First-principles data

Experimentally, Ba2BiO6Ta (R-3) has a band gap of 3.2 eV (film, 40 nm, optical absorption). According to DFT (LDA), strontium on the barium site (Sr(Ba)) in Ba2BiO6Ta [C2/m] (1 of 8 replaced) has a calculated largest energy gap near the Fermi level of 2.524 eV and a calculated highest occupied to lowest unoccupied eigenvalue gap of 2.524 eV.
At the sX-LDA level, selenium on the tellurium site (Se(Te)) in FrTe [Pbam] (1 of 16 replaced) shows a calculated largest energy gap near the Fermi level of 1.347 eV and a calculated highest occupied to lowest unoccupied eigenvalue gap of 1.347 eV.
At the DFT-PBEsol level, scandium on the aluminum site (Sc(Al)) (site 1 of 2) in Al4InN6Y [Cm] (1 of 12 replaced) shows a calculated largest energy gap near the Fermi level of 2.227 eV and a calculated highest occupied to lowest unoccupied eigenvalue gap of 2.227 eV.
According to WC, S4SnTi [P222_1] has a calculated largest energy gap near the Fermi level of 1.480 eV and a calculated highest occupied to lowest unoccupied eigenvalue gap of 1.480 eV.
At the HISS level, Ag2MgSnTe4 [I-4] shows a calculated largest energy gap near the Fermi level of 1.526 eV and a calculated highest occupied to lowest unoccupied eigenvalue gap of 1.526 eV.
According to DFT-HSE06, gallium on the silicon site (Ga(Si)) in Cu2MnS4Si [I-42m] (1 of 5 replaced) has a calculated largest energy gap near the Fermi level of 2.239 eV, a calculated highest occupied to lowest unoccupied eigenvalue gap of 0.000 eV, a total magnetic moment per cell of 24 Bohr magnetons and a largest atomic spin magnetic moment of 4.463 Bohr magnetons.
At the DSH level, a neutral arsenic-site vacancy (V(As)) in AsFO [P2_1] (36 atoms per supercell) (remark: doubtful) shows a calculated largest energy gap near the Fermi level of 3.647 eV.
According to DFT-PBEsol, a neutral Ag vacancy in AuAgS4 [P2/c] (24-atom cell) has a calculated largest energy gap near the Fermi level of 0.296 eV and a calculated highest occupied to lowest unoccupied eigenvalue gap of 0.000 eV.
As measured, undoped S (Fddd) has a band gap of 2.5 eV. According to M08-SO, a substitutional silver atom (Ag(S)) in S [P3_221] (1 of 54 replaced) (remark: doubtful) has a calculated largest energy gap near the Fermi level of 3.358 eV.
Experiment gives Cu2O2Sr (I41/amd) a band gap of 3.3 eV (298 K). At the DD-r2SCANH level, Cu2O2Sr [I4_1/amd] shows a calculated largest energy gap near the Fermi level of 3.588 eV and a calculated highest occupied to lowest unoccupied eigenvalue gap of 3.588 eV.
According to DFT-HSE06, sulfur on the oxygen site (S(O)) (site 3 of 4) in CuO7Rb4Si2 [P-1] (1 of 14 replaced) has a calculated largest energy gap near the Fermi level of 3.615 eV, a calculated highest occupied to lowest unoccupied eigenvalue gap of 3.615 eV, a total magnetic moment per cell of 2 Bohr magnetons and a largest atomic spin magnetic moment of 0.692 Bohr magnetons.
At the r2SCAN+rVV10 level, Sn substituting for P in SrPS3 [P21/c] (25% Sn) shows a calculated largest energy gap near the Fermi level of 2.420 eV and a calculated highest occupied to lowest unoccupied eigenvalue gap of 0.451 eV.
At the DFT-r2SCAN level, a neutral oxygen-site vacancy (V(O)) (next to 3 Ge and 1 Mg) in Ge3Mg2O8 [P6_3mc] (26 atoms per supercell) shows a calculated largest energy gap near the Fermi level of 1.799 eV and a calculated highest occupied to lowest unoccupied eigenvalue gap of 1.799 eV.
Experimentally, ZnMoO4 (P2/c) has an optical gap of 3.17 eV (at an unstated temperature, by optical absorption, on a powder of microcrystals). According to HLE16, ZnMoO4 [P2/c] has a calculated largest energy gap near the Fermi level of 2.167 eV and a calculated highest occupied to lowest unoccupied eigenvalue gap of 2.167 eV.
As measured, undoped S2Ti (C6, P-3m1) has an optical gap of 0.7 eV (298 K, Ti1+xS2, x near 0). At the HISS level, selenium on the sulfur site (Se(S)) in 1T-S2Ti (1 of 18 replaced) shows a calculated largest energy gap near the Fermi level of 0.893 eV and a calculated highest occupied to lowest unoccupied eigenvalue gap of 0.893 eV.
According to DFT-PBEsol, arsenic on the selenium site (As(Se)) (next to 3 Cu and 1 Nb) in Cu6NbSe8Ta [F-43m] (12.5% As doping) has a calculated largest energy gap near the Fermi level of 1.260 eV and a calculated highest occupied to lowest unoccupied eigenvalue gap of 0.000 eV.
According to r2SCAN+rVV10, antimony on the selenium site (Sb(Se)) (6-fold site) in CsCuSe3Zr [Cmcm] (1 of 18 replaced) has a calculated largest energy gap near the Fermi level of 0.361 eV and a calculated highest occupied to lowest unoccupied eigenvalue gap of 0.000 eV.
At the DFT-PBEsol level, phosphorus on the sulfur site (P(S)) (site 1 of 3) in AlBeLa3S7 [P6_3] (1 of 28 replaced) shows a calculated largest energy gap near the Fermi level of 1.682 eV and a calculated highest occupied to lowest unoccupied eigenvalue gap of 0.000 eV.
According to DFT-PBEsol, Sb substituting for Se in NaAlSe2 [C2/c] (1 in 16) has a calculated largest energy gap near the Fermi level of 1.546 eV and a calculated highest occupied to lowest unoccupied eigenvalue gap of 0.113 eV.
Experiment gives Y1.5In0.5O3 (alloy, Ia-3) a band gap of 4.7 eV (film, UV-vis transmission). According to DFT-r2SCAN, lanthanum on the yttrium site (La(Y)) in InO6Y3 [R-3] (1 of 12 replaced) has a calculated largest energy gap near the Fermi level of 4.161 eV and a calculated highest occupied to lowest unoccupied eigenvalue gap of 4.161 eV.
At the DFT-HSE06 level, neutral interstitial oxygen (O(i)) in Ba3O9PbTi2 [Amm2] (30 atoms per supercell) shows a calculated largest energy gap near the Fermi level of 2.198 eV and a calculated highest occupied to lowest unoccupied eigenvalue gap of 2.198 eV.
At the DFT-HSE06 level, V substituting for Te in KTeOF3 [P21] (1 in 4) (remark: doubtful) shows a calculated largest energy gap near the Fermi level of 4.290 eV.
Experimentally, InP (P63mc) has a band gap of 1.42 eV (nanostructure, 300 K, photoluminescence). According to optB88-vdW, wurtzite InP [P63mc] has a calculated largest energy gap near the Fermi level of 0.509 eV and a calculated highest occupied to lowest unoccupied eigenvalue gap of 0.509 eV.
At the DD-RSH-CAM level, a neutral barium-site vacancy (V(Ba)) (6-fold site) in Ba4BiI5 [Immm] (30 atoms per supercell) (remark: doubtful) shows a calculated largest energy gap near the Fermi level of 1.292 eV.